{"formula": "hexagonal CdS", "sg": "P63/mmc", "case": "-1% uniaxial strain along [11-20]", "experimental value": "unstrained CdS (P63mc): band gap 2.42 eV", "xc": "DFT-PBEsol", "calculated minimum direct energy gap [eV]": 0.606}
{"formula": "rock-salt YbSe", "sg": "Fm-3m", "case": "+3% biaxial strain in the (001) plane", "xc": "DFT-HSE06", "remark": "4f levels left out", "calculated minimum direct energy gap [eV]": 3.670}
{"formula": "hexagonal AlN", "sg": "P63/mmc", "experimental value": "AlN (F-43m): smallest direct gap 5.93 eV (film, spectroscopic ellipsometry)", "xc": "revTPSS", "calculated minimum direct energy gap [eV]": 5.060}
{"formula": "monoclinic ScAlO3", "sg": "Cm", "case": "-0.8% uniaxial strain along [100]", "xc": "DFT-r2SCAN", "calculated minimum direct energy gap [eV]": 3.628}
{"formula": "trigonal Cs2NaI3", "sg": "P-3m1", "xc": "DFT-PBE", "calculated minimum direct energy gap [eV]": 3.713}
{"formula": "Pb2SiN2Cl2", "sg": "C2/m", "xc": "rVV10", "calculated minimum direct energy gap [eV]": 2.183}
{"formula": "trigonal YScInN3", "sg": "P3m1", "xc": "DFT (LDA)", "calculated minimum direct energy gap [eV]": 1.957}
{"formula": "ordered In0.75Ga0.25Se", "case": "sheet, +4% biaxial strain in its plane", "xc": "GLLB-SC", "calculated minimum direct energy gap [eV]": 1.997}
{"formula": "alpha-AgSbS2", "sg": "C2/c", "case": "+0.75% uniaxial strain along [001]", "experimental value": "unstrained AgSbS2 (miargyrite, C2/c): band gap 1.7 eV", "xc": "DFT-PBE", "calculated minimum direct energy gap [eV]": 1.479}
{"formula": "1T-HfSe2", "sg": "P-3m1", "case": "at 1 GPa", "experimental value": "HfSe2 (1T, P-3m1) at ambient pressure: smallest direct gap 2.02 eV (reflectivity)", "xc": "B3LYP", "calculated minimum direct energy gap [eV]": 2.647}
{"formula": "BSb", "case": "sheet", "xc": "HSE06@PBE", "calculated minimum direct energy gap [eV]": 0.565}
{"formula": "monoclinic ordered In0.5Al0.5As0.5Sb0.25P0.25", "sg": "Pm", "case": "+2% biaxial strain in the (100) plane", "xc": "DFT-r2SCAN", "calculated minimum direct energy gap [eV]": 0.705}
{"formula": "defect chalcopyrite HgGa2S4", "sg": "I-4", "experimental value": "smallest direct gap 2.84 eV (thiogallate, 300 K, optical)", "xc": "PW91", "calculated minimum direct energy gap [eV]": 1.693}
{"formula": "Ga3InO6", "sg": "Cm", "case": "at 2.5 GPa", "experimental value": "In0.5Ga1.5O3 (alloy, monoclinic beta-Ga2O3 type (dominant), C2/m): band gap 4.55 eV (film)", "xc": "WC", "calculated minimum direct energy gap [eV]": 1.801}
{"formula": "rhombohedral GaAl6As5Sb2", "sg": "R3m", "case": "+0.8% biaxial strain in the (0001) plane", "xc": "DFT-r2SCAN", "calculated minimum direct energy gap [eV]": 0.485}
{"formula": "trigonal ordered Sc0.5In0.5N", "sg": "P3m1", "case": "+3.6% biaxial strain in the (0001) plane, other dimensions held", "xc": "DFT-PBEsol", "calculated minimum direct energy gap [eV]": 1.061}
{"formula": "cubic ordered Rb0.5K0.5MgF3", "sg": "Fm-3m", "xc": "HSE06@PBE", "calculated minimum direct energy gap [eV]": 9.131}
{"formula": "beta-PbO", "sg": "Pbcm", "case": "started as Pbcm", "experimental value": "PbO (P4/nmm): smallest direct gap 2.84 eV (300 K, optical absorption)", "xc": "HSE06@PBE", "calculated minimum direct energy gap [eV]": 3.224}
{"formula": "tetragonal ordered CsCl0.5Br0.5", "sg": "P4/mmm", "case": "-3% biaxial strain in the (001) plane", "xc": "DFT-r2SCAN", "calculated minimum direct energy gap [eV]": 5.399}
{"formula": "cubic ordered Ba0.5Sr0.5ZrO3", "sg": "Fm-3m", "xc": "PBE0@PBE", "calculated minimum direct energy gap [eV]": 5.826}
{"formula": "rhombohedral ordered SnS1.75Se0.25", "sg": "R3m", "xc": "DFT-PBE", "calculated minimum direct energy gap [eV]": 0.965}
{"formula": "monoclinic ordered Sn0.625Ge0.375O", "sg": "Cm", "xc": "rev-vdW-DF2", "calculated minimum direct energy gap [eV]": 1.630}
{"formula": "tetragonal Ge2CO2", "sg": "I-4m2", "case": "+0.5% biaxial strain in the (001) plane", "xc": "PBE0@PBE", "calculated minimum direct energy gap [eV]": 3.448}
{"formula": "tetragonal MgF2", "case": "-1.2% biaxial strain in the (001) plane", "experimental value": "unstrained MgF2 (P42/mnm): band gap 12.4 eV (reflectance)", "xc": "HSE06@PBE", "calculated minimum direct energy gap [eV]": 9.421}